DFT results

Fe3Pb4 [C2/m, #12] by PET-OMat-S (machine-learned potential) => shear modulus (Hill average) 28.30 GPa, Young's modulus (Hill average) 72.76 GPa, highest zone-centre vibration of the computed cell 190.9 cm⁻¹, Poisson's ratio (Hill average) 0.285, longitudinal speed of sound in a polycrystal 2.930 km/s, transverse speed of sound in a polycrystal 1.606 km/s
TiS [P-6m2, #187], external pressure of 4 GPa by vdW-DF3-opt2 => volume 14.3 Å³ per atom; vs observed: TiS (R-3m) at ambient pressure: volume 14.86 Å³/atom (diffraction)
MgLuPd4In2 [R-3m, #166] by MACE-MPA-0 (machine-learned potential) (remark: without LO-TO splitting) => highest zone-center phonon 217 cm⁻¹
ThSi2-type YSi2 [I41/amd] by GGA-PBEsol => formation energy -0.63 eV per atom